formula	space group	case	functional	remark	volume [Å³ per atom]	experimental value
CaFeGe2Ru	I-4m2	-	MS-B86bl	-	17.5	-
SeSn	P63/mmc	-	r²SCAN	-	27.7	SeSn (Fm-3m): volume = 27.27 Å³/atom (diffraction)
Ba3O9Sc4	R-3	-	SevenNet-0+D3(BJ) (machine-learned potential)	doubtful	14.5	-
Ag5Pd4	C2/m	-	GGA-PBEsol	-	15.6	-
NbSSe5Ti2	P3m1	(0001)-plane biaxial strain: +1%	r2SCAN+rVV10	-	21.9	-
orthorhombic MgN2Si	-	+1.6% uniaxial strain parallel to [001]	HSE06	-	10.7	-
Al4Co2Ir	R-3m	-	LDA	-	13.0	-
PtS6Ti2	C2/m	under an applied pressure of 6 GPa	rVV10	-	18.1	-
B6Mn23	Fm-3m	under an applied pressure of 1.5 GPa	r²SCAN	doubtful	10.2	-
CsH	Pm-3m	(111)-plane biaxial strain: +2%	r²SCAN	-	28.5	unstrained CsH (Fm-3m): volume = 32.40 Å³/atom (diffraction)
Pb4Ti7	R-3m	-	GGA-PBEsol	-	19.2	-
Ni7Zr	P-6m2	-	PET-OMat-S (machine-learned potential)	-	11.9	-